Ba(IO3)2·H2O [C2/c] by DFT-r2SCAN → energy of formation -1.11 eV per atom [measured: formation enthalpy -316 kcal/mol for Ba(IO3)2(H2O) (298 K)]
MnFeO3(OH) [P21] by r²SCAN+U → net moment 0.00 μB per atom
LaAuS2 [P63/mmc] by DFT-r2SCAN → energy of formation -1.52 eV per atom
Gd2AlGe2 [C2/c] by DFT-r2SCAN → volume 21.7 Å³ per atom [measured: volume 21.62 Å³/atom (diffraction)]
Ni3HfB2O8 [P21/c] by r²SCAN+U → volume 9.6 Å³ per atom
Cd2V2O7 [C2/m] by r²SCAN+rVV10 → shear modulus 30 GPa, Young's modulus 81 GPa
RbRh2Ge2 [I4/mmm] by DFT-r2SCAN → energy of formation -0.47 eV per atom
Lu2HfO5 [Cmcm] by PET-OMat, quasi-harmonic to first order, on a structure that the potential relaxed and DFT didn't → mean linear thermal expansion at 300 K by a learned potential 4.3 10⁻⁶/K, mean linear thermal expansion from 300 to 1000 K by a learned potential 5.5 10⁻⁶/K, mean Grüneisen parameter at 300 K by a learned potential 0.88, thermal pressure coefficient at 300 K by a learned potential 1.96 MPa/K, thermal expansion along a at 300 K by a learned potential 9.8 10⁻⁶/K, thermal expansion along b at 300 K by a learned potential 1.3 10⁻⁶/K
Ba4ScWReO12 [R3m] by DFT-r2SCAN → volume 14.1 Å³ per atom
Li6Ni13Si6O32 [C2/m] by DFT-r2SCAN → energy of formation -1.88 eV per atom
KCuSe [P63/mmc] by DFT-HSE06 → computed band gap 1.39 eV
CsAlGe3O8 [P-1] by r²SCAN+rVV10 → density 4.72 g/cm³, energy above competing phases 38 meV/atom, cohesive energy 5.23 eV/atom